## Cr2FeAl (Pmmm), (001)-plane biaxial strain: +2.4%
r2SCAN results
mean atomic volume: 12.9 Å^3/atom

## BaSr (Pm-3m)
r2SCAN+D4 results
mean atomic volume: 60.2 Å^3/atom

## Cs2Zn2AsSb (P-6m2)
GAM results
mean atomic volume: 37.6 Å^3/atom

## Cu2HgZrSe2Te2 (Fmm2)
MS0 results
mean atomic volume: 26.8 Å^3/atom

## SrSn3Se4 (Pm-3m)
PBEsol results
mean atomic volume: 27.2 Å^3/atom

## Ag2Au (I4/mmm)
r2SCAN results
mean atomic volume: 17.3 Å^3/atom

## Pt3Te2 (R32)
HSE06 results
mean atomic volume: 21.1 Å^3/atom

## Ruddlesden-Popper barium orthostannate, (001)-plane biaxial strain: -0.8%
PET-OMat-S (machine-learned potential) results
mean atomic volume: 16.9 Å^3/atom
experimental value: unstrained Ba2SnO4 (I4/mmm): volume = 16.17 Å³/atom (diffraction)

## Al5As4Sb (I-4m2)
PBEsol results
mean atomic volume: 24.1 Å^3/atom

## Hf3S3Se2Te (R3)
HSE06+D3(BJ) results
mean atomic volume: 23.4 Å^3/atom

## La4CoIr3Ge4 (I-42m)
PET-OMat-S (machine-learned potential) results
mean atomic volume: 22.0 Å^3/atom

## SrTiO3 (strontium titanate) (R-3c)
PBEsol results
mean atomic volume: 11.8 Å^3/atom
experimental value: SrTiO3 (Pm-3m): volume = 11.85 Å³/atom (diffraction)

## SrMg2SnSi (I4mm)
PBEsol results
mean atomic volume: 24.8 Å^3/atom

## B2 TiRu
OFR2 results
mean atomic volume: 14.3 Å^3/atom
experimental value: volume = 14.42 Å³/atom (diffraction)

## Au2AgCuIn2 (P-4m2)
r2SCAN+rVV10 results
mean atomic volume: 20.6 Å^3/atom

## Cu2GaAlS3Se (P1)
PET-MAD-S 1.6 (machine-learned potential) results
mean atomic volume: 19.2 Å^3/atom

## SrZn2 (P6/mmm)
PBEsol results
mean atomic volume: 24.1 Å^3/atom
experimental value: SrZn2 (Imma): volume = 24.28 Å³/atom (diffraction)

## CdZnSSe (P3m1)
vdW-DF-cx results
mean atomic volume: 23.7 Å^3/atom

## MgCd3S4 (P-43m), (001)-plane biaxial strain: -2.4%
PBEsol results
mean atomic volume: 23.8 Å^3/atom

## NbV5 (Cmmm)
PBEsol results
mean atomic volume: 13.8 Å^3/atom

## C15 TiCo2 (Fd-3m), (110)-plane biaxial strain: +2%
HSE06 results
mean atomic volume: 11.9 Å^3/atom
experimental value: unstrained TiCo2 (Fd-3m): volume = 12.55 Å³/atom (diffraction)

## BaLa2Ni (R3m)
PBEsol results
mean atomic volume: 35.4 Å^3/atom

## Sc6Ga2N (Fm-3m)
LDA results
mean atomic volume: 17.5 Å^3/atom

## SnHf2SiO8 (Immm)
r2SCAN+rVV10 results
mean atomic volume: 11.1 Å^3/atom